| Compound | Symmetry | System | Theory | Cell volume per atom [Å^3/atom] | lab value |
|---|---|---|---|---|---|
| W$_{6}$ZnSiTe$_{6}$ | P$\bar{6}$ | - | PBE | 24 | - |
| CdHgZr2S6 | R32 | -0.8% biaxial strain in the (0001) plane | PET-OMAD-S (machine-learned potential) | 22 | - |
| Zn$_{3}$S$_{2}$Se | P3m1 | - | Stillinger-Weber (force field) | 21 | - |
| L12 TaCo$_{3}$ | - | - | PBEsol | 12 | volume = 12.36 Å³/atom (diffraction) |
| Bi7Sb | R3m | - | MACE-MPA-0 (machine-learned potential) | 37 | - |
| AuCdPb$_{8}$ | C222 | - | PBE | 31 | - |
| In$_{2}$Al$_{5}$ | R$\bar{3}$m | uniaxial [11$\bar{2}$0] strain of -1.2% | PBE | 20 | - |
| PtNiTe$_{2}$ | R3m | ε$_{biax}$ = -0.5% in the (0001) plane | LDA | 20 | - |
| SnGe$_{9}$Si$_{2}$ | P3m1 | ε$_{biax}$ = +2.4% in the (0001) plane | PBEsol | 24 | - |
| ordered ZnSe$_{0.5}$Te$_{0.5}$ | P3m1 | - | PBEsol | 25 | - |
| CsCu$_{2}$Br$_{3}$ | Cmcm | uniaxial [010] strain of +0.5% | r2SCAN | 29 | unstrained CsCu2Br3 (Cmcm): volume = 29.52 Å³/atom (diffraction) |
| TaPtTe4 | P2/m | - | rev-vdW-DF2 | 28 | - |
| LiSbS$_{2}$ | C2/c | ε$_{biax}$ = +0.5% in the (100) plane | PBEsol | 20 | - |
| InVC2 | R3m | +1.5% biaxial strain in the (11-20) plane | PET-OMAD-S (machine-learned potential) | 14 | - |
| TiCu | Amm2 | - | PBE | 15 | TiCu (P4/mmm): volume = 14.08 Å³/atom (diffraction) |
| SbFeO$_{3}$ | R3c | - | PBE | 13 | - |
| ordered Ni$_{2}$Ge$_{0.5}$Sn$_{0.5}$ | P$\bar{6}$m2 | - | AM05 | 13 | - |
| Ca$_{2}$Si$_{2}$AsP$_{2}$Cl$_{3}$ | Cm | - | PBEsol | 24 | - |
| TiSi2O6 | C222 | +2% biaxial strain in the (001) plane | PBEsol | 16 | - |
| Mo3ReS8 | P-6m2 | -1.5% isotropic strain within the (0001) plane | PBE+D3(BJ) | 17 | - |
| alpha-cristobalite SiO$_{2}$ | P4$_{3}$2$_{1}$2 | - | PBEsol | 13 | volume = 14.36 Å³/atom (301 K, diffraction) |
| SrLaAuSi$_{3}$ | Amm2 | - | PET-MAD-S 1.6 (machine-learned potential) | 23 | - |
| RuNiCu$_{2}$ | P4/mmm | at 6 GPa | PBE | 12 | - |
| InAlAsSb | Pmm2 | - | MACE-MPA-0 (machine-learned potential) | 29 | - |
| ordered Hf$_{0.25}$Zr$_{0.75}$N | P$\bar{3}$m1 | P$\bar{3}$m1-ordered, unlike-pair fraction 12% | PET-OMAD-S (machine-learned potential) | 12 | - |
| alpha-Zr | P63/mmc | - | r2SCAN | 24 | volume = 23.28 Å³/atom (diffraction) |
| K$_{2}$Li$_{2}$Ta$_{3}$NbO$_{12}$ | R3 | - | SevenNet-0 (machine-learned potential) | 13 | - |
| berthierite (FeSb$_{2}$S$_{4}$) | - | - | PET-OMat-S (machine-learned potential) | 20 | volume = 21.77 Å³/atom (diffraction) |
| Mg$_{2}$CdO$_{3}$ | Immm | ε$_{biax}$ = +1.5% in the (001) plane | PET-OMat-S+D3(BJ) (machine-learned potential) | 11 | - |
| zincblende InN | - | - | GFN1-xTB (tight binding) | 17 | InN (P63mc): volume = 15.39 Å³/atom (diffraction) |
| Co$_{3}$NiSi$_{8}$ | R$\bar{3}$m | uniaxial [1$\bar{1}$00] strain of -3% | LDA | 12 | - |
| YIn$_{3}$N$_{4}$ | Pm$\bar{3}$m | - | WC | 13 | - |